Simulation summary

Compound, Space group, lab value, Functional, Remark, Volume [Å³/atom]
Na4MgSi2Se6, #5, -, HSE06, -, 24
CuP3O8, C2/m, -, r2SCAN, -, 12
Al2Ga4P5As, #1, -, r2SCAN, -, 21
ordered Cs0.5K0.25Rb0.25InO, #1, -, r2SCAN, -, 26
Ba2CuO2IBr, #107, -, LDA, -, 22
ordered Cd0.25Hg0.25Zn0.5Se0.125S0.875, #6, -, Stillinger-Weber (force field), -, 23
AgCuNiSn, #11, -, PBEsol, -, 15
Ag12Sn3Sb, #42, -, PET-OMat-S (machine-learned potential), -, 20
FePd2SeS, #46, -, PET-OMat-S (machine-learned potential), -, 15
HgGa4Sb4Te, R3m, -, r2SCAN, -, 30
β-RbCO2, -, volume = 16.09 Å³/atom (diffraction), SevenNet-0+D3(BJ) (machine-learned potential), -, 16
ordered Si0.5Ge1.5C3, #8, -, r2SCAN, -, 10
BeH2, #122, BeH2 (Ibam): volume = 8.09 Å³/atom (diffraction), PBEsol, -, 8
BaZrO3, #167, BaZrO3 (Pm-3m): volume = 14.73 Å³/atom (diffraction), r²SCAN+D3(BJ), -, 15
ordered ZrPtSn0.25Ge0.25Si0.5, #6, -, PBEsol, -, 19
CaY4Pt5, P4/mmm, -, PBEsol, -, 21
RhGe, #62, volume = 15.01 Å³/atom (diffraction), MACE-MPA-0 (machine-learned potential), -, 15
Fe8Si, I4/mmm, -, r2SCAN, doubtful: it relaxed to a cell whose proportions differ from the given one's by over 8%, 12
Sn2PtS6, #12, -, rev-vdW-DF2, -, 22
Fe12Pd3Pt, #229, -, EAM (force field), -, 12
ordered Al0.5In0.5N, #65, -, HSE06, -, 13
MoZnInF6, #149, -, PBEsol, -, 17
Ni3Pb, Pm-3m, -, PET-OMat-S (machine-learned potential), -, 14
Co4Si3Ge, Cm, -, LDA, -, 12
HgAsP, #160, -, PBEsol, -, 24
La6CO5, C2/m, -, MACE-MPA-0 (machine-learned potential), -, 17
ordered GaP0.8Sb0.2, #8, -, SevenNet-0 (machine-learned potential), -, 22
CaPdAgZn, #160, -, PET-OMAD-S (machine-learned potential), -, 20
Ta3Cu2AuZn6, #65, -, SevenNet-0 (machine-learned potential), doubtful: it relaxed to a cell whose proportions differ from the given one's by over 8%, 15
GaTaO4, C2/m, -, CHGNet 0.3.0 (machine-learned potential), -, 13
Ba3CaTe4, Cmmm, -, r2SCAN, -, 41
Br2ICl, #12, -, r²SCAN+D3(BJ), -, 33